Computed values

r2SCAN run on stannite Cu2CdGeSe4 [I-42m], -3.6% biaxial strain in the (001) plane, other dimensions held finished: ⟨dNN⟩ = 2.380 Å, shortest Ge–neighbor distance in the first coordination shell = 2.361 Å, maximum first-shell Ge–neighbour separation r_max = 2.361 Å
PBEsol run on Sc3Ga2Al3N8 [Pm] finished: average electron effective mass = 0.30 m0
WC run on RhCo3 [Cmmm] finished: total magnetic moment per atom = 1.41 μ_B/atom
revPBE run on ScTaO4 [P-4m2], on the lattice of YTaO4 finished: directional harmonic mean hole mass ⟨1/mh*⟩⁻¹ = 1.553 m0
MACE-MPA-0 (machine-learned potential) run on CoNiSi4 [R-3m] finished: volume per atom = 13.1 Å³ per atom
r²SCAN+D3(BJ) run on Mo3ReS4Te4 [Pm], at 2 GPa finished: volume per atom = 20.5 Å³ per atom
SevenNet-l3i5 (machine-learned potential) run on AuAgSn2 [P3m1] finished: volume per atom = 23.9 Å³ per atom
PBE run on Ba2SnVO6 [P4/mmm] finished: total magnetic moment per atom = 0.10 μ_B/atom
LDA run on WNbCN [Pm] finished: density of states within about 0.2 eV of the Fermi energy = 0.522 states/eV per atom
LDA run on WMoSe4, two-dimensional structure, +1% biaxial strain in its plane finished: VBM depth below vacuum = 5.33 eV
PBEsol run on CoFe [Cmmm] (remark: doubtful) finished: total magnetic moment per atom = 2.13 μ_B/atom; vs experiment: CoFe (phase not stated): saturation moment per atom 2.4 μB (293 K)
SevenNet-0 (machine-learned potential) run on ScB3N4 [Pmm2] (remark: doubtful: it includes the strain energy of another functional's geometry) finished: ΔHf = -0.66 eV/atom
HSE06@PBE run on polar orthorhombic HfO2 [Pca21] finished: theoretical VBM–CBM gap = 6.30 eV; vs experiment: HfO2 (P21/c): band gap 5.9 eV
LDA run on AgLiS [Cmcm] finished: directional harmonic mean hole mass ⟨1/mh*⟩⁻¹ = 0.868 m0, Voigt–Reuss–Hill shear modulus = 9.62 GPa, E_VRH = 25.55 GPa, Poisson's ratio from the Hill-averaged bulk and shear moduli = 0.328, vL (polycrystal) = 2.808 km/s
HSE03 run on Ag2CdGeSe4 [I-42m] finished: theoretical VBM–CBM gap = 0.55 eV
PBEsol run on Cs2AgF4 [I4/mmm] (remark: doubtful: it includes the strain energy of another functional's geometry) finished: ΔHf = -2.10 eV/atom